First-principles data

Q: What does DFT-PBEsol give for tantalum replacing tungsten in C11b tungsten silicide ((001)-oriented, in-plane biaxial strain of -3.6%, 1 of 9 sites doped)?
A: The energy of substitution is -0.08 eV.

Task: estimate the DFT-r2SCAN result for Ta2O5 (ditantalum pentoxide) in Pmmn.
Answer: computed direct band gap 3.421 eV
As measured, Ta2O5 (Amm2) has a band gap of 4.0 eV (powder, diffuse reflectance).

Q: What does PBE+D3(BJ) give for the (100) surface of Ga2AlAs2Sb in I-4m2 (8.4 Å film) (remark: doubtful: it includes the strain energy of another functional's geometry)?
A: The γ_surf is 0.75 J/m2.

Task: estimate the MACE-MPA-0 (machine-learned potential) result for SrZn2AsSb in P3m1.
Answer: minimum optical phonon frequency ω_min at the Γ point (imaginary modes negative) 52.93 cm-1

Q: What does r2SCAN+rVV10 give for TiVCo4Sn2 in P4/mmm?
A: The magnetization M is 0.62 μ_B/atom.

Q: What does PET-MAD-S 1.6 (machine-learned potential) give for phosphorus replacing antimony (site 2 of 2) in Ga4Sb3Bi in P-4m2 (1/12 substitution)?
A: The energy of substitution is -0.09 eV.

Task: estimate the SCAN result for LuTiB2O6 in R-3 (remark: doubtful).
Answer: near-Fermi-level density of states (DOS, window half-width ≈ 0.4 eV) 0.279 states/eV per atom and electron spin polarization in an energy window around EF 100 %

Q: What does DFT-PBE give for the (11-20) InAl2Sb3 surface in P3m1 (4.4-Å-thick slab)?
A: The E_vac − E_VBM is 4.99 eV.